Calculated properties

At the r2SCAN+D3(BJ) level, p-chloranil (C6Cl4O2) shows a V/N of 16.6 Å³ per atom. In experiments on C6Cl4O2 (P21/c), the volume is 17.01 Å³/atom (100 K, diffraction).
At the GGA-PBEsol level, Al4W5 [P-3m1, trigonal] shows a V/N of 15.2 Å³ per atom.
At the rVV10 level, TaTi2Se6 [C2/m, monoclinic] shows a V/N of 23.2 Å³ per atom.
At the MACE-MPA-0 (machine-learned potential) level, Sr2FeMoO6 [I4/mmm] shows a V/N of 12.9 Å³ per atom. Experimentally, it has a volume of 12.28 Å³/atom (diffraction).
At the SevenNet-0 (machine-learned potential) level, Cs4PtO4 [C2/m] (+1.5% biaxial strain in the (001) plane) shows a V/N of 26.7 Å³ per atom.
According to PET-MAD-S 1.6 (machine-learned potential), Cu3Se2 [R32, rhombohedral] (at 16 GPa) has a V/N of 14.5 Å³ per atom. Measurements on Cu3Se2 (P-421m) at ambient pressure find a volume of 17.56 Å³/atom (diffraction).
At the PET-OMat-S (machine-learned potential) level, CuAlTe2 [I-42d] (-2.25% uniaxial strain along [001]) shows a V/N of 27.8 Å³ per atom.
At the SevenNet-0 (machine-learned potential) level, ordered In0.125Ga0.625Al0.25As [C2, monoclinic] shows a V/N of 24.4 Å³ per atom.